Calculated properties

4H-GaSe, ε_biax = +1.2% in the (0001) plane by r²SCAN+D3(BJ)-ATM -> atomic volume 25.2 Å³/atom; vs experimental value: unstrained GaSe (P63mc): volume = 24.41 Å³/atom (diffraction)